Computed values

TiCrNiAl in F$\bar{4}$3m, +2.4% strain applied along the [001] axis
functional: hybrid DFT (HSE06)
volume: 14.1 Å^3/atom

sodalite-type C4A3
functional: DFT (r2SCAN)
volume: 14.8 Å^3/atom
experiment: volume = 15.12 Å³/atom (diffraction)

LaY$_2$NC$_2$ in P$\bar{3}$m1
functional: r2SCAN+SOC
volume: 17.1 Å^3/atom

rock-salt ZrN in Fm-3m, +1.5% biaxial strain in the (111) plane
functional: DFT (LDA)
volume: 11.8 Å^3/atom
experiment: unstrained ZrN (Fm-3m): volume = 11.99 Å³/atom (diffraction)

orthorhombic dibarium silicate
functional: r2SCAN+rVV10
volume: 15.7 Å^3/atom
experiment: volume = 15.84 Å³/atom (diffraction)

dilithium disulfide (LiS) in P$\bar{1}$
functional: DFT (r2SCAN)
volume: 17.9 Å^3/atom

Sr2Ru4Si3Ge in Amm2, at 5 GPa
functional: DFT (r2SCAN)
volume: 17.6 Å^3/atom

Ta$_6$AgPd$_3$ in Amm2
functional: DFT (PBEsol)
volume: 16.6 Å^3/atom